Simulation summary

When CsKTeF6 (space group P312) (+1.2% shear strain between [0001] and [11-20]) is calculated with DD-RSH-CAM, the calculated minimum vertical band gap is 8.468 eV and the median of the energy distribution of optical transitions is 15.83 eV.
We ran MVS on KOsOCl4 (space group C2/m) (remark: doubtful: the k-mesh, or the interpolation on it, may be too coarse) and found that its maximum spin magnetic moment on a single atom is 0.641 μB.
We ran TM on strontium calcium zirconium oxide (SrCaZr2O6) (space group Pmn2_1) (remark: doubtful: it includes the strain energy of another functional's geometry) and found that its formation energy from the elements is -3.41 eV/atom.
When Cu4Cd2SnSiS2Se6 (space group Cm) (+3% uniaxial strain along [001]) is calculated with hybrid DFT (HSE06), the calculated minimum vertical band gap is 1.140 eV, the E_strained − E_unstrained is 4.180 meV per atom and the uniaxial stress (+ tensile, − compressive) is 2.059 GPa.
When TlNbOBr4 (space group C2) (+1.6% biaxial strain in the (010) plane, other dimensions held) is calculated with rev-vdW-DF2, the hole conductivity effective mass (directional harmonic mean) is 0.587 m_0, the E_strained − E_unstrained is 1.411 meV per atom and the avg. in-plane stress (+ = tension) is 0.589 GPa.
We ran hybrid DFT (HSE06) on Sr2MnGe2OS6 (space group P-421m) (no spin) and found that its calculated band gap is 0.00 eV. When Sr2MnGe2OS6 (P-421m) is measured, the band gap is 3.2 eV (powder, diffuse reflectance).
When cesium potassium rubidium telluride (Cs2KRbTe6) (space group Cm) is calculated with MS0, the calculated minimum vertical band gap is 1.006 eV.
When titanium cobalt arsenide (TiCo2As2) (space group P-3m1) (+1% uniaxial strain along [1-100]) is calculated with DFT (PBEsol), the cell volume per atom is 14.3 A^3/atom.